PET-MAD-S 1.6+D3(BJ) (machine-learned potential) gives HfTiSn2C4 (space group P3m1) a lowest optical-branch frequency at the BZ center (negative for an imaginary mode) of 65.57 cm⁻¹.

HSE06 gives Hg4CdSeTe4 (space group R3m) (+1.2% shear, axes [11-20] and [0001]) a computed Eg of 0.00 eV.

LDA (VWN) predicts that ScPt2Zn (space group I4/mmm) (-2.25% strain along [100], no Poisson relaxation) has a density of states N(E) averaged over approximately EF ± 0.2 eV of 0.292 states/eV per atom and a mean carrier speed at the Fermi energy of 7.344 10⁵ m/s.

In experiments on BiPO4 (P21/m), the volume is 13.44 Å³/atom (diffraction). PBEsol predicts that BiPO4 (space group Cmcm) has a mean atomic volume of 13.3 Å³ per atom.

HSE06 predicts that CdInAlSe3Te (space group P1) has a computed direct gap Eg,dir of 2.129 eV.

MACE-MPA-0 (machine-learned potential) predicts that PbGe7 (space group P-4m2) has a Voigt–Reuss–Hill shear modulus of 27.25 GPa, a VRH Young's modulus of 70.66 GPa, a C11 of 103.7 GPa, a C12 of 26.71 GPa, a C13 of 44.72 GPa and a C33 of 81.23 GPa.

PBEsol gives CrGe4 (space group Im-3m) (remark: without LO-TO splitting) a maximum zone-center phonon frequency (no LO-TO splitting) of 338 cm⁻¹.

HISS predicts that Mg4SSe2Te (space group Pmm2) (remark: without LO-TO splitting) has a maximum zone-center phonon frequency (no LO-TO splitting) of 354 cm⁻¹.

PET-OMAD-S+D3(BJ) (machine-learned potential) predicts that Al4SeS3Cl4 (space group P3m1) has a mean atomic volume of 22.6 Å³ per atom.

PBEsol gives BeAg2TiS4 (space group I-42m) (-3% [100] uniaxial strain) a lowest optical-branch frequency at the BZ center (negative for an imaginary mode) of 43.25 cm⁻¹.

r2SCAN gives GaAlB2N4 (space group Amm2) (+0.8% biaxial strain in the (001) plane) (remark: without LO-TO splitting) a maximum zone-center phonon frequency (no LO-TO splitting) of 942 cm⁻¹.

MACE-MPA-0 (machine-learned potential) gives In3N2As (space group P3m1) a mean atomic volume of 20.0 Å³ per atom.

PET-MAD-S 1.6+D3(BJ) (machine-learned potential) gives ordered Cd0.125Zn0.875O (space group P3m1) a lattice thermal conductivity at 300 K, averaged over x, y and z of 18.05 W/m-K, a lattice thermal conductivity κ⊥ (normal to c) at 300 K of 22.59 W/m-K, a c-axis lattice thermal conductivity at 300 K of 8.970 W/m-K and a direction-averaged lattice contribution to the thermal conductivity at 300 K with every element isotopically pure of 19.73 W/m-K.

HSE06 gives Sc2BaSnO6 (space group R3) (constrained to the Sc2PbSnO6 lattice) a computed direct gap Eg,dir of 4.807 eV.

PBEsol gives Ba2LaRuO6 (space group R-3) (remark: not the ground state; doubtful: two programs disagree under PBEsol) a lowest optical-branch frequency at the BZ center (negative for an imaginary mode) of 41.72 cm⁻¹.

HSE06 gives VWSi2C4 (space group P3m1) a computed Eg of 0.00 eV.

r2SCAN gives Ba4Zn5Bi (space group C2/m) a mean atomic volume of 31.3 Å³ per atom.

MS0 gives Mg5S3Te2 (space group Imm2) a mean atomic volume of 26.6 Å³ per atom.

RS-DDH gives Sr2GeS4 (space group P21/m) a computed Eg of 3.97 eV.

r²SCAN+rVV10 predicts that HfIrPtNi (space group Pmmm) (on the lattice of TiIrPtNi) has a computed Eg of 0.00 eV.

HSE03 gives W2InSi3 (space group P4mm) a density of states N(E) averaged over approximately EF ± 0.2 eV of 0.322 states/eV per atom.

SevenNet-l3i5 (machine-learned potential) predicts that ScIn3O6 (space group P-6m2) has a formation enthalpy of -1.99 eV atom⁻¹.

r2SCAN gives ordered SrS0.25Se0.75 (space group Pmmm) a directionally averaged hole effective mass (harmonic mean) of 0.494 m0 and a highest Gamma-point phonon wavenumber of the calculated cell of 208.8 cm⁻¹.

SevenNet-0 (machine-learned potential) predicts that MgHf3N (space group Pm-3m) (remark: without LO-TO splitting) has a maximum zone-center phonon frequency (no LO-TO splitting) of 434 cm⁻¹.